First-principles data

1T-NbTe2 (space group P-3m1, trigonal), -1% uniaxial strain along [1-100] by HSE06+D3(BJ) → calculated E_gap 0.00 eV [experiment: unstrained NbTe2 (C2/m): band gap = 0 eV (a metal, no gap)]
Hf2OZr (space group Cmmm, orthorhombic) by DFT-r2SCAN → calculated E_gap 0.00 eV
wurtzite BeS (space group P63mc, hexagonal) by PBEsol+D3(BJ) → calculated E_gap 4.66 eV [experiment: BeS (F-43m): band gap = 5.5 eV]
N5TiW4 (space group P-6m2, hexagonal) by PBEsol+DMFT → calculated E_gap 0.00 eV
tetragonal gamma-AlLiO2 by DFT-HSE06 → calculated E_gap 6.56 eV
CuPtZn (space group I4mm, tetragonal) by DFT-HSE06 → calculated E_gap 0.00 eV
ordered Sr0.5Ca0.5S2 (space group P2/c, monoclinic) by DFT-HSE06 → calculated E_gap 2.66 eV
C4HfSiTi2 (space group P3m1, trigonal) by DFT-HSE06 → calculated E_gap 1.41 eV